Task: estimate the rVV10 result for a Ga-on-Hg substitution in orthorhombic MgHg2S3 [Imm2] (1 of 10 replaced) (remark: doubtful: it includes the strain energy of another functional's geometry).
Answer: energy of substitution -0.9 eV

Q: What does DFT-r2SCAN give for a Cl-on-Se substitution in rhombohedral Li3TaSSe3 [R3m] (1 of 12 replaced)?
A: The cell spin magnetic moment is 1 μ_B and the max. atomic spin moment ms is 0.446 μ_B.

Task: estimate the DFT-HSE06 result for tetragonal Fr5HF4 [I4/m].
Answer: a 9.906 Å and lattice parameter c 6.268 Å

Task: estimate the DFT (LDA) result for the (11-20) surface of YScPd4Sn2 [R-3m] (11.6 Å film) (remark: doubtful: it includes the strain energy of another functional's geometry).
Answer: specific surface energy 1.5 J m-2

Experimentally, YTaO4 (C2/c) has a band gap of 5.0 eV (transmittance).
Q: What does r2SCANh give for M-YTaO4 [C2/c]?
A: The calculated widest band gap in the vicinity of the Fermi level is 5.456 eV and the calculated energy separation between the highest filled and lowest empty states is 5.456 eV.

Q: What does DFT-HSE06 give for the (010) surface plane of orthorhombic Ag3TeSe4 [Pmn21] (14.5 Å thin film) (remark: doubtful: it includes the strain energy of another functional's geometry)?
A: The specific surface energy is 0.1 J m-2.

Q: What does DFT-PBEsol give for the (001) surface plane of tetragonal Zr5Se4 [I4/m] (3.6 Å thin film)?
A: The calculated Eg^dir is 0.247 eV.

Task: estimate the DFT-r2SCAN result for the (100) surface plane of tetragonal TiNi2Al5 [I4/mmm] (9.8 Å thin film).
Answer: E_vac − EF 4.5 eV

Task: estimate the DFT-PBEsol result for rhombohedral Sr2RhGa [R3m].
Answer: lowest zone-center optical phonon frequency (negative if imaginary) 71.29 1/cm

In the lab, Pt2Sn3 (P63/mmc) shows a volume of 21.08 Å³/atom (diffraction).
Q: What does PET-OMat-S (machine-learned potential) give for rhombohedral Pt2Sn3 [R-3c]?
A: The cell volume per atom is 24 Å³ per atom.

Q: What does DFT-r2SCAN give for a neutral O interstitial in TaCrP [P31m] (27-atom cell)?
A: The DOS near EF (about ±0.4 eV) is 0.461 states/eV per atom, the spin polarization near EF is 4.23 %, the cell spin magnetic moment is 1.417 μ_B and the max. atomic spin moment ms is 1.053 μ_B.

Task: estimate the r2SCAN+rVV10 result for a sheet of orthorhombic Pb3CdSSe3 [Imm2] (2 monolayers).
Answer: cleaving energy 0.5 J m-2